Compound & Space group & System & Theory & Volume [Å^3/atom] & expt. \\
\hline
GaAlO$_{3}$ (gallium aluminum oxide) & Cm, #8 & -1.5% biaxial strain in the (001) plane & DFT (PBEsol) & 10 & - \\
ordered Zr$_{0.5}$Ti$_{0.5}$O$_{2}$ & I-4m2, #119 & -1.6% biaxial strain in the (001) plane & DFT (PBEsol) & 13 & - \\
Ti$_{3}$Al (trititanium aluminide) & P6$_{3}$/mmc, #194 & +1% uniaxial strain along [0001] & r2SCAN+rVV10 & 17 & unstrained Ti3Al (P63/mmc): volume = 16.72 Å³/atom (300 K, diffraction) \\
CuSbCl$_{2}$I$_{2}$ & P3m1, #156 & at 2 GPa & PBE+D3+U & 27 & - \\
HfZr$_{2}$NbO$_{8}$ (hafnium zirconium niobium oxide) & Pmm2, #25 & - & SevenNet-l3i5 (machine-learned potential) & 12 & - \\
ordered NbAs$_{0.5}$P$_{0.5}$ & Cc, #9 & +0.8% biaxial strain in the (001) plane & r2SCAN meta-GGA & 17 & - \\
chalcopyrite silver indium disulfide & I-42d, #122 & - & DFT (PBEsol) & 24 & volume = 24.16 Å³/atom (diffraction) \\
zincblende Si$_{0.5}$Ge$_{0.5}$ & F-43m, #216 & +1.6% biaxial strain in the (110) plane & Tersoff (force field) & 22 & - \\